Simulation summary

crystal & space group & case & theory & remark & computed E$_{g}$ [eV] & experimental value \\
\hline
Ba$_{2}$ZrPbO$_{6}$ & Fm-3m, #225 & - & PBE0@PBE & - & 4.65 & - \\
Hf$_{3}$SnO$_{8}$ & I2$_{1}$2$_{1}$2$_{1}$, #24 & - & GGA-PBEsol & - & 3.80 & - \\
Zr2SnPtSe8 & - & sheet, +1.6% uniaxial strain along a shortest lattice vector & HSE06@PBE & doubtful: the k-points may have missed a band edge, or a crossing of bands & 0.94 & - \\
TaMoS4 & Pm & +2.4% biaxial strain in the (001) plane & PBE+D3(BJ) & - & 0.00 & - \\
Ru$_{4}$SiPb & P-6m2, #187 & - & GGA-PBEsol & - & 0.00 & - \\
ScGeSbTe$_{4}$ & Cmme, #67 & under biaxial strain of -0.8% in the (001) plane & DFT-LDA & - & 0.00 & - \\
Sr$_{2}$ZrSnO$_{6}$ & Pmm2, #25 & - & GGA-PBEsol & - & 2.63 & - \\
cubic perovskite KMgF3 & Pm-3m & +1.2% biaxial strain in the (001) plane & GGA-PBE & - & 6.85 & - \\
PbSi$_{4}$CGe$_{4}$ & Imm2, #44 & - & RPBE & - & 0.00 & - \\
ordered Hf$_{0.5}$Zr$_{0.5}$O$_{2}$ & Cmmm, #65 & +0.8% [001] uniaxial strain & WC & - & 3.65 & - \\
FeCoSi$_{4}$ & R-3m, #166 & - & optB88-vdW & - & 0.00 & - \\
ordered MnS$_{0.5}$Te$_{0.5}$ & Pm, #6 & uniaxial strain ∥ [100]: +1.5%, transverse dimensions constant & HSE & - & 1.27 & - \\
rock salt PbTe & Fm-3m, #225 & +0.5% [001] uniaxial strain & HSE03 & - & 1.09 & unstrained PbTe (NaCl type, Fm-3m): band gap = 0.29 eV (at L) \\
2H-AgCoO$_{2}$ & - & under biaxial strain of +2.25% in the (0001) plane & HSE & doubtful: the step to a band edge, which was taken from another method's bands, may not hold here & 2.62 & - \\
spinel CdGa$_{2}$O$_{4}$ & Fd-3m, #227 & under biaxial strain of -0.5% in the (001) plane & HSE06@PBE & - & 3.28 & unstrained CdGa2O4 (Fd-3m): band gap = 3.5 eV (powder, diffuse reflectance) \\
VNbAs$_{2}$Cl$_{2}$ & P2/m, #10 & - & HSE & - & 0.00 & - \\
MgZnBr4 & P2/m & on the lattice of MgZnCl4 & PBE+D3(BJ) & - & 3.30 & - \\
AlBNP & P3m1, #156 & under biaxial strain of -2% in the (0001) plane & GW (G₀W₀@PBE) & doubtful: the step to a band edge, which was taken from another method's bands, may not hold here & 1.86 & - \\
FeCo$_{2}$ & P-6m2, #187 & - & DFT-LDA & doubtful & 0.00 & - \\
PbSSe$_{4}$ & Pmn2$_{1}$, #31 & at the lattice parameters of CdSSe$_{4}$ & rev-vdW-DF2 & - & 0.00 & - \\
cubic perovskite LaAlO$_{3}$ & - & pressurized to 9 GPa & r²SCAN+D3(BJ) & - & 4.10 & LaAlO3 (perovskite) at ambient pressure: band gap = 5.6 eV (d-state bandgap) \\
ordered PtGe$_{0.5}$Si$_{0.5}$ & Pmc2$_{1}$, #26 & -1.2% [001] uniaxial strain & GGA-PBEsol & - & 0.00 & - \\
GeSi$_{2}$O$_{6}$ & C2, #5 & - & GGA-PBEsol & - & 4.74 & - \\
Pt$_{10}$AuAlP$_{2}$ & Pmmm, #47 & under biaxial strain of +0.75% in the (001) plane & GGA-PBE & - & 0.00 & - \\
Li$_{2}$SrTa$_{2}$S$_{7}$ & I4/mmm, #139 & pressurized to 8 GPa & r²SCAN+SOC & - & 0.00 & - \\
ordered GaTe$_{0.75}$S$_{0.25}$ & P3m1, #156 & under biaxial strain of -2% in the (0001) plane & GW (G₀W₀@PBE) & - & 0.98 & - \\
ordered Hf$_{0.25}$Zr$_{0.75}$O$_{2}$ & Amm2, #38 & +1.5% [010] uniaxial strain & GGA-PBE & - & 4.09 & - \\
ZrN & P6$_{3}$/mmc, #194 & -0.75% [11-20] uniaxial strain & AM05 & - & 0.00 & unstrained ZrN (phase not stated): band gap = 0 eV (metallic, no gap) \\
Sn2SSe3 & P-3m1 & - & PBE+D3(BJ) & - & 0.00 & - \\
ZnAl$_{2}$CGe & P3m1, #156 & - & TPSS & - & 0.00 & - \\
YH3O3 & P63 & - & HSE06@PBE & - & 5.95 & - \\
ordered AlP$_{0.25}$As$_{0.75}$ & P-43m, #215 & - & HSE06+D3(BJ) & - & 2.03 & - \\